crystal & symmetry & system & method & calculated minimum direct band gap [eV] & experimental value \\
\hline
rhombohedral MgSiN₂ & R3m & +3% biaxial strain in the (0001) plane & SCAN & 1.726 & MgSiN2 (Pna21): smallest direct gap = 6.35 eV (film, optical transmittance) \\
rhombohedral ordered ZnSn₀.₅Ge₀.₅O₃ & R3 & - & GW (G0W0@PBE) & 3.070 & - \\